{"formula": "FeSb2Y6", "sg": "No. 189", "xc": "DFT (r2SCAN)", "density [g/cc]": 5.58, "E_hull (compound itself excluded from the hull) [meV/atom]": 18, "N(E_F) [per eV per atom]": 0.63}
{"formula": "Sr2MnNbO6", "sg": "I4/mmm", "xc": "DFT (r2SCAN)", "magnetization M [μ_B/atom]": 0.00}
{"formula": "CrO5Ti2", "sg": "No. 9", "xc": "r2SCAN+U", "V/N [Å3/atom]": 10.5, "experiment": "CrO5Ti2 (C2/c): volume = 10.37 Å³/atom (diffraction)"}
{"formula": "Be7Cu2Te8", "sg": "No. 44", "xc": "hybrid DFT (HSE06)", "calculated E_gap [eV]": 1.46}
{"formula": "AgCsO4W", "sg": "No. 82", "xc": "DFT (PBEsol)", "calculated E_gap [eV]": 2.74}
{"formula": "Na2Eu2ZnO5", "sg": "P3m1", "xc": "DFT (r2SCAN)", "V/N [Å3/atom]": 14.0}
{"formula": "AlIMoO7", "sg": "No. 143", "xc": "r2SCAN+D4", "magnetization M [μ_B/atom]": 0.00}
{"formula": "B2HfNi", "sg": "No. 62", "xc": "DFT (r2SCAN)", "remark": "the magnetic order is undecided", "largest site-resolved magnetic moment [μ_B]": 0.19, "saturation magnetisation μ_0M_s [T]": 0.07, "Fermi-level spin polarization magnitude [%]": 37, "ferromagnetic stabilization energy relative to the lowest competing magnetic order [meV per magnetic atom]": 4}
{"formula": "Li2O7Tc2Th", "sg": "No. 139", "xc": "DFT (r2SCAN)", "E_form [eV per atom]": -2.31}
{"formula": "BaCaI4", "sg": "No. 19", "xc": "HSEsol", "V/N [Å3/atom]": 41.0}
{"formula": "Na2O3Sn", "sg": "No. 12", "case": "metal: Na, start: crystal", "xc": "DFT (r2SCAN)", "reduction limit V_red (vs. Na) [V]": 0.38, "Q_red (first step, Na uptake) [mAh/g]": 252, "upper limit of the electrochemical stability window vs. Na [V]": 2.97, "gravimetric capacity from sodium released in the initial oxidation step [mAh/g]": 252, "span of the voltage stability range referenced to Na [V]": 2.59}
{"formula": "WNi4Os3", "sg": "P-6m2", "xc": "DFT (r2SCAN)", "bulk modulus K [GPa]": 304}
{"formula": "Nb2SnTi", "sg": "No. 131", "xc": "DFT (PBE)", "magnetization M [μ_B/atom]": 0.07}
{"formula": "As", "sg": "No. 164", "xc": "r2SCAN+rVV10", "E_form [eV per atom]": 0.10, "experiment": "As (yellow): formation enthalpy = 14.6 kJ/mol (relative to grey arsenic)"}
{"formula": "NiP4Si3", "sg": "No. 215", "xc": "DFT (PBE)", "magnetization M [μ_B/atom]": 0.00}
{"formula": "MnNbI6", "sg": "P312", "case": "element: Nb", "xc": "r2SCAN+U+V (U and V by linear response)", "band gap calculated with r²SCAN+U+V [eV]": 0.70}
{"formula": "As2CuFe2Na", "sg": "No. 129", "xc": "DFT (r2SCAN)", "density [g/cc]": 6.00, "atomization energy per atom [eV per atom]": 3.53, "N(E_F) [per eV per atom]": 0.36}
{"formula": "C4CuK3", "sg": "No. 55", "xc": "hybrid DFT (HSE06)", "calculated E_gap [eV]": 3.59}
{"formula": "BCaRh", "sg": "No. 194", "xc": "DFT (r2SCAN)", "V/N [Å3/atom]": 16.6}
{"formula": "Ca5Ge3H", "sg": "I4/mcm", "xc": "DFT (r2SCAN)", "largest site-resolved magnetic moment [μ_B]": 0.10, "saturation magnetisation μ_0M_s [T]": 0.05, "Fermi-level spin polarization magnitude [%]": 42, "ferromagnetic stabilization energy relative to the lowest competing magnetic order [meV per magnetic atom]": 7}
{"formula": "Eu2O4Si", "sg": "No. 20", "xc": "DFT (r2SCAN)", "density [g/cc]": 6.47, "atomization energy per atom [eV per atom]": 6.09, "experiment": "Eu2O4Si (monoclinic, P21/c): density = 6.67 g/cm³ (single crystal, 293 K)"}
{"formula": "BeCd3S4", "sg": "No. 121", "xc": "DFT (PBEsol)", "mean linear thermal expansion coefficient at 300 K (full QHA, PBEsol) [ppm/°C]": 5.7, "PBEsol thermal expansion mode cancellation ratio −α_neg/α_pos at 300 K [%]": 25}
{"formula": "BeN4P2", "sg": "No. 11", "xc": "DFT (PBE)", "magnetization M [μ_B/atom]": 0.00}
{"formula": "FeO6SbSc", "sg": "No. 102", "xc": "DFT (PBE)", "E_form [eV per atom]": -1.85}
{"formula": "BiRhTe", "sg": "No. 198", "xc": "r2SCAN+rVV10", "magnetization M [μ_B/atom]": 0.00}
{"formula": "B19 TiNi", "sg": "Pmma", "xc": "DFT (r2SCAN)", "V/N [Å3/atom]": 13.4, "experiment": "TiNi (P21/m): volume = 13.73 Å³/atom (diffraction)"}
{"formula": "AsMn2NaS", "sg": "No. 99", "case": "element: Mn", "xc": "r2SCAN+U+V (U and V by linear response)", "highest r2SCAN+U+V on-site magnetic moment [μ_B]": 4.30}
{"formula": "GePtS", "sg": "No. 198", "xc": "DFT (r2SCAN)", "magnetization M [μ_B/atom]": 0.00}
{"formula": "K4O5Te", "sg": "No. 79", "xc": "DD-RSH-CAM with spin-orbit coupling", "offset of the lowest direct gap above the band gap calculated with DD-RSH-CAM [eV]": 0.07}
{"formula": "Al2TeO6", "sg": "P42/mnm", "xc": "DFT (PBE)", "V/N [Å3/atom]": 10.0}
{"formula": "OPb", "sg": "No. 31", "xc": "HSE06+D3", "calculated smallest valence-to-conduction band separation at the same k-point [eV]": 2.83, "density [g/cc]": 10.22, "E_hull (compound itself excluded from the hull) [meV/atom]": 44, "experiment": "OPb (P4/nmm): smallest direct gap = 2.84 eV (300 K, optical absorption); OPb (phase not stated): density = 9.6 g/cm³"}
{"formula": "Cl4MgNa2", "sg": "No. 55", "xc": "DFT (r2SCAN)", "bulk modulus K [GPa]": 30}